Computed values

1. rutile-type VF2: G₀W₀@HSE06 minimum spin-conserving direct band gap (HSE06+G0W0) 5.65 eV, spin splitting of the conduction band edge (HSE06+G0W0) 0.00 eV, G₀W₀(HSE06) fundamental gap 5.62 eV, energy separation between spin-up and spin-down valence band maxima from one-shot GW on HSE06 0.00 eV
2. calcite-type VBO3 (space group R-3c): G₀W₀@HSE06 minimum spin-conserving direct band gap (HSE06+G0W0) 3.65 eV, spin splitting of the conduction band edge (HSE06+G0W0) 1.25 eV, G₀W₀(HSE06) fundamental gap 3.59 eV, energy separation between spin-up and spin-down valence band maxima from one-shot GW on HSE06 2.13 eV
3. CrSnO4 (space group C2/m): G₀W₀@HSE06 minimum spin-conserving direct band gap (HSE06+G0W0) 2.09 eV, spin splitting of the conduction band edge (HSE06+G0W0) 1.39 eV, G₀W₀(HSE06) fundamental gap 2.07 eV, energy separation between spin-up and spin-down valence band maxima from one-shot GW on HSE06 0.41 eV
4. trigonal CrLiSe2 (space group P-3m1, trigonal): G₀W₀@HSE06 minimum spin-conserving direct band gap (HSE06+G0W0) 2.51 eV, spin splitting of the conduction band edge (HSE06+G0W0) 0.59 eV, G₀W₀(HSE06) fundamental gap 1.98 eV, energy separation between spin-up and spin-down valence band maxima from one-shot GW on HSE06 0.16 eV
5. Cr2O3 (space group R-3c): G₀W₀@HSE06 minimum spin-conserving direct band gap (HSE06+G0W0) 4.95 eV, spin splitting of the conduction band edge (HSE06+G0W0) 0.00 eV, G₀W₀(HSE06) fundamental gap 4.89 eV, energy separation between spin-up and spin-down valence band maxima from one-shot GW on HSE06 0.00 eV [experiment: band gap 3.5 eV (eskolaite)]
6. rhombohedral MnMgF6 (space group R-3, rhombohedral): G₀W₀@HSE06 minimum spin-conserving direct band gap (HSE06+G0W0) 7.53 eV, spin splitting of the conduction band edge (HSE06+G0W0) 0.48 eV, G₀W₀(HSE06) fundamental gap 7.53 eV, energy separation between spin-up and spin-down valence band maxima from one-shot GW on HSE06 0.71 eV
7. orthorhombic VCrO4 (space group Cmcm, orthorhombic): G₀W₀@HSE06 minimum spin-conserving direct band gap (HSE06+G0W0) 4.44 eV, spin splitting of the conduction band edge (HSE06+G0W0) 0.00 eV, G₀W₀(HSE06) fundamental gap 4.18 eV, energy separation between spin-up and spin-down valence band maxima from one-shot GW on HSE06 0.00 eV [experiment: band gap 2.62 eV (orthorhombic VCrO4-type (phase III), powder, 300 K, optical absorption)]
8. perovskite RbMnF3 (space group Pm-3m): G₀W₀@HSE06 minimum spin-conserving direct band gap (HSE06+G0W0) 7.87 eV, spin splitting of the conduction band edge (HSE06+G0W0) 0.00 eV, G₀W₀(HSE06) fundamental gap 7.83 eV, energy separation between spin-up and spin-down valence band maxima from one-shot GW on HSE06 0.00 eV
9. rutile NiF2: G₀W₀@HSE06 minimum spin-conserving direct band gap (HSE06+G0W0) 8.21 eV, spin splitting of the conduction band edge (HSE06+G0W0) 0.00 eV, G₀W₀(HSE06) fundamental gap 8.12 eV, energy separation between spin-up and spin-down valence band maxima from one-shot GW on HSE06 0.00 eV [experiment: band gap 9.0 eV]
10. perovskite KNiF3 (space group Pm-3m): G₀W₀@HSE06 minimum spin-conserving direct band gap (HSE06+G0W0) 8.84 eV, spin splitting of the conduction band edge (HSE06+G0W0) 0.00 eV, G₀W₀(HSE06) fundamental gap 8.83 eV, energy separation between spin-up and spin-down valence band maxima from one-shot GW on HSE06 0.00 eV [experiment: band gap 6.2 eV (cubic perovskite, approximate value)]